DFT results

[r²SCAN] Ba2 Ga1 Nb1 O6 (P4/mmm, No. 123), -1.6% uniaxial strain along [100] (remark: without LO-TO splitting): maximum zone-center phonon frequency (no LO-TO splitting) = 681 cm-1
[rVV10] C10H8N6 (P21, No. 4), at 1.5 GPa: electron effective mass m* = 5.64 m_0
[GGA-PBEsol] Cu1 Ru2 Ti3 (P4/mmm, No. 123): density of states N(E) averaged over approximately EF ± 0.2 eV = 0.714 states/eV per atom
[GGA-PBEsol] Al2 Ga3 P4 Sb1 (R3m, No. 160), -0.75% biaxial strain in the (11-20) plane: V/N = 21.6 Å3/atom
[r²SCAN] Ta2O5 (Pbam), +1% uniaxial strain along [100]: V/N = 17.4 Å3/atom; vs experimental value: unstrained Ta2O5 (Pmmm): volume 12.73 Å³/atom (diffraction)
[rVV10] CoIr4Zn (P4/mmm) (remark: without LO-TO splitting): maximum zone-center phonon frequency (no LO-TO splitting) = 237 cm-1
[DSH+SOC] C4H4Cl2HgN2O (P21/c, No. 14), at 3 GPa: calculated smallest direct gap = 5.597 eV
[r²SCAN] Co2 Fe1 Mn1 Ni1 (Fmm2, No. 42), +2.4% biaxial strain in the (001) plane, other dimensions held: net spin moment = 2.05 Bohr magnetons per atom